| compound | symmetry | case | functional | result | observed |
|---|---|---|---|---|---|
| Y4ZrN5 | C2/m | - | r²SCAN | net magnetization 0.00 Bohr magnetons per atom | - |
| KLuZnTe3 | Cmcm | - | DD-r²SCANH with spin-orbit coupling | calculated band gap 2.24 eV | - |
| Hf3Zn3N | Fd-3m | - | revTPSS | V/N 15.0 Å3/atom | - |
| Ho2Pd2Pb | Cmmm | - | r²SCAN | V/N 22.4 Å3/atom | Ho2Pd2Pb (P4/mbm): volume 21.76 Å³/atom (diffraction) |
| Pt2Sn(001) slab | I4/mmm | - | r²SCAN | E_surf 1.16 J m-2 | - |
| Ga2TeS2 | I4_1md | - | DD-RSH-CAM with spin-orbit coupling | calculated band gap 3.36 eV | - |
| In2GeTe4 | I-4 | no spin | HSEsol | E_form -0.21 eV atom⁻¹ | - |
| LiBaYO3 | Cmcm | - | r²SCAN+rVV10 | V/N 14.5 Å3/atom | - |
| Ti6GaC | R-3 | molybdenum dissolved at low concentration | r²SCAN | E_sol(Mo) 0.39 eV; heat of solution of molybdenum at its solubility limit 0.65 eV; Mo impurity relaxation volume Ω_rel -2.1 Å3 | - |
| ErCu3S3 | R-3 | - | HSE | E_form -1.05 eV atom⁻¹ | - |
| Hf5N4(10-17) slab | R-3m | - | r²SCAN | WF 2.74 eV | - |
| AuTa11N12 | R32 | - | r²SCAN | crystallographic density Dx 14.91 g/cm3; energy relative to the most stable decomposition products 202 meV/atom; cohesive energy 7.27 eV atom⁻¹; electronic DOS g(EF) 0.07 per eV per atom | - |